Computed values

We ran r²SCAN on ThCoGe (P4/nmm) (no spin) and found that its ΔEf is -0.49 eV per atom.
We ran r²SCAN on Cu2ZnSiSe4 (Pmn21, orthorhombic) and found that its ΔEf is -0.49 eV per atom.
We ran r²SCAN on Pd13S2 (P-1) and found that its ΔEf is -0.10 eV per atom.
When FeSe (I4/mmm) is calculated with r2SCAN+rVV10, the ΔEf is -0.34 eV per atom. As measured, FeSe (phase not stated) has a formation enthalpy of -16.5 kcal/mol, or -0.358 eV/atom (298 K, precipitated).
When yavapaiite-type BaGe(PO4)2 (C2/m) is calculated with r²SCAN, the ΔEf is -2.56 eV per atom.
We ran r2SCANh on In31AlO48 (R3, rhombohedral) and found that its ΔEf is -1.87 eV per atom.
When PdTl2As (R3m, rhombohedral) is calculated with r2SCAN+rVV10, the ΔEf is -0.16 eV per atom.
We ran r2SCAN+rVV10 on Ta5Te2 (I4/mmm, tetragonal) (non-spin-polarized) and found that its ΔEf is -0.22 eV per atom.
When LiSrHf7O16 (P1) is calculated with PBE0, the ΔEf is -3.37 eV per atom.
When Mn5Sn3 (P63/mcm, hexagonal) is calculated with r²SCAN, the ΔEf is 0.03 eV per atom.
When TmCuAl (P-62m) is calculated with r²SCAN, the ΔEf is -0.52 eV per atom.
We ran r²SCAN on ThCr2Si2-type SrCo2Si2 (I4/mmm) and found that its ΔEf is -0.45 eV per atom.
We ran r2SCAN+rVV10 on Gd4Bi3 (I-43d) and found that its ΔEf is -1.01 eV per atom.
We ran r²SCAN on CaIr2Ge2 (I4/mmm) and found that its ΔEf is -0.74 eV per atom.
When Bi2WO6 (Aea2, orthorhombic) is calculated with r2SCAN+rVV10, the ΔEf is -1.90 eV per atom. As measured, Bi2WO6 (Pca21) has a formation enthalpy of -1441 kJ/mol (oxide-melt solution calorimetry).
We ran r²SCAN on Hf8C4N (R-3m, rhombohedral) and found that its ΔEf is -0.98 eV per atom.